* Cd₂SeTe [P4̄m2, No. 115]: DFT-PBE theoretical band gap 0.4 eV
* K₅NaSe₃ [P6̄2m, No. 189], at 6 GPa: WC volume 27 Å³ per atom
* Sn₅SSe₂Te₂ [Cm, No. 8]: PET-OMat-S (machine-learned potential) volume 30 Å³ per atom
* SrGaGeH [P3m1], -2% biaxial strain in the (10-10) plane: DFT-PBEsol energy relative to the unstrained cell 5.174 meV/atom, mean in-plane stress, positive in tension -2.254 GPa
* gallium(II) sulfide [R3m, No. 160], +3.6% uniaxial strain along [0001], other dimensions held: PBE+D3(BJ) hole mass (harmonic mean over directions) 0.497 m_e, energy relative to the unstrained cell 2.139 meV/atom, uniaxial stress, positive in tension 0.996 GPa
* Sr₂NbSnO₆ [I4/m, No. 87]: DFT-PBE density of states within about 0.2 eV of the Fermi level 0.178 states/eV per atom
* germanium monosulfide [R3m, No. 160], -3% biaxial strain in the (0001) plane: MACE-MPA-0 (machine-learned potential) (remark: doubtful: it relaxed to a cell whose proportions differ from the given one's by over 8%) volume 21 Å³ per atom; vs observed: unstrained GeS (Pnma): volume 20.48 Å³/atom (diffraction)
* TiCuAl₄ [Amm2, No. 38], +0.5% biaxial strain in the (001) plane: DFT-PBE longest distance from Ti to its first shell of neighbours 2.868 Å, strain normal to the (001) plane -0.424 %
* olivine-type Mg₂SnS₄, -1.2% uniaxial strain along [010]: DFT (LDA) hole mass (harmonic mean over directions) 0.926 m_e
* TaCrN₂ [P4/mmm, No. 123]: DFT-r2SCAN volume 10 Å³ per atom
* TaSi₅C₆ [Pm, No. 6]: GFN1-xTB (tight binding) bulk modulus 189 GPa
* Zr₂Se₃Te, two-dimensional crystal: DFT-PBEsol theoretical smallest direct gap 0.345 eV
* Cs₂HfMgBr₆ [P3̄m1, No. 164]: PET-OMat-S (machine-learned potential) lowest optical phonon at the zone centre (negative if imaginary) -42.53 cm⁻¹
* PbCdSeTe [R3m, No. 160], +2.4% biaxial strain in the (10-10) plane, other dimensions held: mBJ theoretical smallest direct gap 1.452 eV
* r-BN [R3m]: DFT (LDA) volume 9 Å³ per atom; vs observed: BN (F-43m): volume 5.91 Å³/atom (diffraction)
* magnesium metasilicate [Cm, No. 8], at 10 GPa: DFT-r2SCAN lattice constant a 11.59 Å, lattice constant b 2.774 Å, lattice constant c 5.929 Å, density 3.646 g/cm³, mean distance to the nearest neighbour 1.721 Å, shortest distance from Si to its first shell of neighbours 1.606 Å; vs observed: MgSiO3 (enstatite, Pbca) at ambient pressure: density 3.25 g/cm³ (natural gem material, typical value)
* β-brass (CuZn) [Pm-3m]: RPBE density of states within about 0.2 eV of the Fermi level 0.251 states/eV per atom, mean Fermi velocity 13.58 10⁵ m/s
* body-centered cubic tantalum: SCAN volume 18 Å³ per atom; vs observed: volume 18.06 Å³/atom (diffraction)
* stishovite (SiO2) [P42/mnm], at 8 GPa: PET-OMAD-S+D3(BJ) (machine-learned potential) volume 8 Å³ per atom; vs observed: SiO2 (P42/mnm) at ambient pressure: volume 7.75 Å³/atom (diffraction)
* TaVRe [Imma]: DFT-PBEsol volume 15 Å³ per atom
* KLaSn₂O₆ [P4/mmm, No. 123], +2% biaxial strain in the (110) plane: PBEsol+SOC volume 14 Å³ per atom
* Li2BrCl [Fd-3m]: PBEsol+D3 (remark: doubtful: it includes the strain energy of another functional's geometry) energy relative to the P4/mmm order -5.563 meV/atom
* monoclinic potassium hexabromostannate, -1% biaxial strain in the (001) plane: DFT-r2SCAN volume 33 Å³ per atom
* Li2TiO3 [C2/c], on the lattice of Li2ZrO3: DFT-PBEsol mean distance to the nearest neighbour 2.063 Å, mean distance from the Ti site to its 6 nearest neighbours 2.035 Å